Simulation summary

Cu2NiSnO4 [No. 10], spins parallel / AM05+U / volume per atom: 12.0 Å³/atom
Rb2CuCrCl6 [No. 164], spins parallel / GGA-PBEsol / volume per atom: 24.2 Å³/atom
BaCu2O2 [No. 141], +2% biaxial strain in the (001) plane / CHGNet 0.3.0 (machine-learned potential) / volume per atom: 17.3 Å³/atom; vs observed: unstrained BaCu2O2 (I41/amd): volume 16.48 Å³/atom (diffraction)
NbW3S2Se6 [P-6m2] / GFN1-xTB (tight binding) / volume per atom: 18.1 Å³/atom
Cd2Be3S5 [I-4m2] / MACE-MPA-0 (machine-learned potential) / volume per atom: 18.4 Å³/atom
Ca2N2S [No. 15] / GGA-PBEsol / volume per atom: 16.8 Å³/atom
Co5Ga6 [No. 71], +1% uniaxial strain along [100] / GGA-PBEsol / volume per atom: 12.4 Å³/atom
GaAlBAs2P [No. 1], P1 order with 50% unlike pairs / HSE / volume per atom: 18.7 Å³/atom
Ag3GeS4 [No. 31], +1% uniaxial strain along [001] / PET-MAD-S 1.6 (machine-learned potential) / volume per atom: 22.5 Å³/atom
Ta7Mo [No. 123], -1% biaxial strain in the (001) plane / GGA-PBEsol / volume per atom: 17.2 Å³/atom
Ni2Al3 [No. 139], +1.2% uniaxial strain along [100] / r²SCAN / volume per atom: 12.5 Å³/atom
Sc4RuCo2Zn [R-3m] / MACE-MPA-0 (machine-learned potential) / volume per atom: 16.4 Å³/atom
Cu4NpO5 [No. 87] / GGA-PBEsol / volume per atom: 10.5 Å³/atom
Zr5Bi [No. 65] / GGA-PBEsol / volume per atom: 22.4 Å³/atom
Mg4MnSe4Te [No. 82] / r2SCAN+rVV10 / volume per atom: 27.1 Å³/atom
S [No. 63], at 4.5 GPa / r2SCAN+D3(BJ) / volume per atom: 20.1 Å³/atom; vs observed: S (Fddd) at ambient pressure: volume 25.32 Å³/atom (diffraction)